Computed values

Task: estimate the DFT (PBEsol) result for NaSbO2 (space group P4mm) (+2% biaxial strain in the (110) plane) (remark: doubtful).
Answer: ⟨ε_∞⟩ 6.756 and isotropically averaged refractive index n(λ → ∞) 2.599

Q: What does PBEsol+D3(BJ) give for portlandite CaH2O2?
A: The ⟨ε_∞⟩ is 2.775, the isotropically averaged refractive index n(λ → ∞) is 1.666 and the double refraction (n_e − n_o) is -0.073.
Measurements on CaH2O2 (P-3m1) find a refractive index of 1.574 (at 589 nm) and a size of the birefringence of 0.029 (portlandite, optically negative).

Task: estimate the DFT (PBE) result for w-boron nitride.
Answer: ⟨ε_∞⟩ 4.601
Measurements on BN (cubic) find an electronic permittivity of 4.5 (polycrystal, 298 K, hot-pressed compact of crystallites, infrared reflectivity oscillator analysis).

Q: What does DFT (PBEsol) give for Cu2InAlO4 (space group P-3m1) (remark: doubtful)?
A: The ⟨ε_∞⟩ is 5.553 and the isotropically averaged refractive index n(λ → ∞) is 2.357.

Q: What does DFT-LDA give for CaF2 (space group P42/mnm)?
A: The ⟨ε_∞⟩ is 2.170, the isotropically averaged refractive index n(λ → ∞) is 1.473 and the double refraction (n_e − n_o) is 0.037.
In experiments on CaF2 (Fm-3m), the size of the birefringence is 0.0025 (evaporated film, from columnar microstructure, optic axis normal to film). In experiments on CaF2 (fluorite, Fm-3m), the electronic permittivity is 2.05 (300 K, FT-IR reflectivity and transmittance with Lorentz fit) and the refractive index is 1.43 (at 1000 nm).

Q: What does DFT (PBEsol) give for cubic VFeSb (remark: doubtful)?
A: The ⟨ε_∞⟩ is 30.89 and the isotropically averaged refractive index n(λ → ∞) is 5.558.

Q: What does PBE+D3(BJ) give for ordered W0.5Mo0.5Se2 (space group Pmma) (remark: doubtful)?
A: The ⟨ε_∞⟩ is 13.67 and the isotropically averaged refractive index n(λ → ∞) is 3.697.

Task: estimate the DFT (PBEsol) result for TlY2CuS4 (space group Cmcm) (remark: doubtful).
Answer: ⟨ε_∞⟩ 8.218

Q: What does DFT (PBE) give for InGaAl2N4 (space group P3m1) (+3% uniaxial strain along [0001], other dimensions held) (remark: doubtful)?
A: The ⟨ε_∞⟩ is 6.199 and the isotropically averaged refractive index n(λ → ∞) is 2.490.

Task: estimate the DFT (PBE) result for zincblende gallium mononitride (at 8 GPa).
Answer: ⟨ε_∞⟩ 5.699
When GaN (zinc blende, F-43m) at ambient pressure is measured, the electronic permittivity is 5.35 (single crystal, 300 K).

Q: What does DFT (PBEsol) give for ordered Mg0.25Zn0.75O (space group R3m) (remark: doubtful)?
A: The ⟨ε_∞⟩ is 4.641 and the isotropically averaged refractive index n(λ → ∞) is 2.154.

Task: estimate the DFT-LDA result for anatase-type ZrO2 (space group I41/amd) (-1% uniaxial strain along [001]).
Answer: ⟨ε_∞⟩ 4.480, isotropically averaged refractive index n(λ → ∞) 2.117 and double refraction (n_e − n_o) -0.047
When unstrained ZrO2 (baddeleyite, P21/c) is measured, the size of the birefringence is 0.07 (single crystal, at 589 nm). When unstrained ZrO2 (phase not stated) is measured, the electronic permittivity is 4.8 (refractive index squared) and the refractive index is 2.2 (average index).

Q: What does r2SCAN+D3(BJ)-ATM give for Ge2SiN4 (space group Cc)?
A: The ⟨ε_∞⟩ is 4.958 and the isotropically averaged refractive index n(λ → ∞) is 2.227.

Q: What does DFT (PBE) give for corundum-type indium sesquioxide (+2% biaxial strain in the (0001) plane, other dimensions held) (remark: doubtful)?
A: The ⟨ε_∞⟩ is 5.759 and the isotropically averaged refractive index n(λ → ∞) is 2.400.
When unstrained In2O3 (Ia-3) is measured, the electronic permittivity is 4.5 and the refractive index is 2.05 (298 K, at photon energy near the band gap).

Task: estimate the r2SCAN+D3(BJ)-ATM result for SnSi2GeO8 (space group P1).
Answer: ⟨ε_∞⟩ 2.588 and isotropically averaged refractive index n(λ → ∞) 1.609

Task: estimate the DFT (PBE) result for Hf5SiN8 (space group F-43m) (remark: doubtful).
Answer: ⟨ε_∞⟩ 9.444 and isotropically averaged refractive index n(λ → ∞) 3.073

Task: estimate the DFT (PBEsol) result for CdZnSe2 (space group R3m) (on the lattice of CdZnS2) (remark: doubtful).
Answer: ⟨ε_∞⟩ 7.591 and isotropically averaged refractive index n(λ → ∞) 2.755

Task: estimate the DFT (PBEsol) result for Ga2BP3 (space group Imm2) (+1.5% biaxial strain in the (001) plane) (remark: doubtful).
Answer: ⟨ε_∞⟩ 10.94 and isotropically averaged refractive index n(λ → ∞) 3.308

Task: estimate the DFT (PBE) result for ZrSi4C5 (space group R3m) (on the lattice of GeSi4C5) (remark: doubtful).
Answer: ⟨ε_∞⟩ 11.36

Task: estimate the DFT (PBEsol) result for ordered Ga0.4Al0.6As (space group R3m) (remark: doubtful).
Answer: ⟨ε_∞⟩ 11.13 and isotropically averaged refractive index n(λ → ∞) 3.337

Q: What does DFT (PBE) give for NaCl-type baria?
A: The ⟨ε_∞⟩ is 4.176, the isotropically averaged refractive index n(λ → ∞) is 2.044 and the double refraction (n_e − n_o) is 0.000.
Experiment gives it an electronic permittivity of 4 (298 K) and a refractive index of 1.98 (at 589.3 nm, 293 K).

Q: What does DFT (PBEsol) give for TlAsI4 (space group Cmmm) (on the lattice of TlSbI4) (remark: doubtful)?
A: The ⟨ε_∞⟩ is 8.021.

Q: What does DFT (r2SCAN) give for hafnium(IV) carbide (space group P63mc) (-1.5% biaxial strain in the (0001) plane) (remark: doubtful)?
A: The ⟨ε_∞⟩ is 11.94.

Q: What does DFT (r2SCAN) give for beta-Si3N4 (space group P63/m) (-1.6% biaxial strain in the (10-10) plane)?
A: The ⟨ε_∞⟩ is 3.999.
In the lab, unstrained Si3N4 (P63/m) shows an electronic permittivity of 4.

Q: What does PBE+D3(BJ) give for zincblende beryllium selenide (space group F-43m)?
A: The ⟨ε_∞⟩ is 6.059, the isotropically averaged refractive index n(λ → ∞) is 2.461 and the double refraction (n_e − n_o) is 0.000.
When BeSe (F-43m) is measured, the electronic permittivity is 6.1.

Task: estimate the DFT (PBEsol) result for titanium orthosilicate (space group Cmmm) (+3% uniaxial strain along [001]) (remark: doubtful).
Answer: ⟨ε_∞⟩ 5.757

Task: estimate the PBE+D3(BJ) result for ordered MoSe1.5Te0.5 (space group P3m1) (-2.4% biaxial strain in the (0001) plane) (remark: doubtful).
Answer: ⟨ε_∞⟩ 15.87 and isotropically averaged refractive index n(λ → ∞) 3.984

Task: estimate the DFT (PBE) result for In3ScAl2N6 (space group P31m) (-1.6% uniaxial strain along [11-20]) (remark: doubtful).
Answer: ⟨ε_∞⟩ 6.468 and isotropically averaged refractive index n(λ → ∞) 2.543

Q: What does DFT (PBE) give for vacancy-ordered double perovskite Rb2SnBr6 (space group Fm-3m) (+0.5% biaxial strain in the (110) plane)?
A: The ⟨ε_∞⟩ is 3.244 and the isotropically averaged refractive index n(λ → ∞) is 1.801.

Task: estimate the DFT-LDA result for titanium(IV) oxide (space group P3221).
Answer: ⟨ε_∞⟩ 3.694, isotropically averaged refractive index n(λ → ∞) 1.922 and double refraction (n_e − n_o) 0.038
In the lab, TiO2 (anatase, I41/amd) shows a refractive index of 2.5 (rounded value). In the lab, TiO2 (rutile, P42/mnm) shows an electronic permittivity of 7.37 (weighted mean over directions) and a size of the birefringence of 0.287 (mean value).

Q: What does DFT (PBEsol) give for defect chalcopyrite cadmium indium telluride (-0.8% uniaxial strain along [001]) (remark: doubtful)?
A: The ⟨ε_∞⟩ is 10.41 and the isotropically averaged refractive index n(λ → ∞) is 3.227.

Task: estimate the DFT (PBEsol) result for Al3As2Sb (space group Imm2) (+1% biaxial strain in the (001) plane) (remark: doubtful).
Answer: ⟨ε_∞⟩ 10.68